Simulation summary

As measured, NbRu (Pm-3m) has a volume of 16.14 Å³/atom (diffraction).
Q: What does DFT-r2SCAN give for B2 NbRu?
A: The atomic volume is 15.8 Å3/atom.

Experimentally, unstrained BaNbO3 (Pm-3m) has a volume of 13.18 Å³/atom (diffraction).
Task: estimate the DFT-r2SCAN result for cubic BaNbO<sub>3</sub> (-0.75% uniaxial strain along [110]).
Answer: atomic volume 13.7 Å3/atom

Task: estimate the MACE-MPA-0 (machine-learned potential) result for FePtNi<sub>2</sub> (No. 10).
Answer: heat of formation -0.14 eV atom⁻¹

Task: estimate the PET-OMAD-S (machine-learned potential) result for ZrTaHf2N4 (R-3m).
Answer: atomic volume 11.2 Å3/atom

Q: What does RPBE give for a sheet of BP?
A: The in-plane ⟨Y<sub>2D</sub>⟩ is 132.8 N/m.

Q: What does DFT-PBE give for tetragonal strontium hafnate (No. 140) (+4.5% biaxial strain in the (001) plane, other dimensions held)?
A: The average nearest-neighbor distance is 2.248 angstrom, the shortest O–neighbor distance in the first coordination shell is 2.081 angstrom and the maximum first-shell bond length around oxygen is 2.160 angstrom.

Task: estimate the optB86b-vdW result for InGa<sub>2</sub>As<sub>2</sub>Sb (No. 156) (remark: doubtful).
Answer: near-Fermi-level density of states (DOS, window half-width ≈ 0.2 eV) 0.029 states/eV per atom

Task: estimate the rVV10 result for CuZnO<sub>2</sub> (No. 51).
Answer: D<sub>calc</sub> 5.013 g/cm^3, average nearest-neighbor distance 1.980 angstrom, lattice parameter along the a axis 5.618 angstrom, b 5.622 angstrom, lattice parameter c 3.375 angstrom and mean Cu-site bond distance (CN = 4) 1.973 angstrom

Task: estimate the vdW-DF-C09 result for Ru<sub>4</sub>Rh<sub>2</sub>CoCuAl<sub>8</sub> (No. 65).
Answer: heat of formation -0.70 eV atom⁻¹

Task: estimate the PBE+D3(BJ) result for an isolated sheet of ordered In<sub>0.5</sub>Ga<sub>0.5</sub>Se (remark: doubtful).
Answer: electron affinity (EA) 4.45 eV

Q: What does HSEsol give for Sr<sub>2</sub>ScTaO<sub>6</sub> (No. 25)?
A: The calculated band-gap energy is 2.74 eV.

Task: estimate the DFT (LDA) result for KYAl2Sb2 (Pmm2) (at 3 GPa).
Answer: atomic volume 24.6 Å3/atom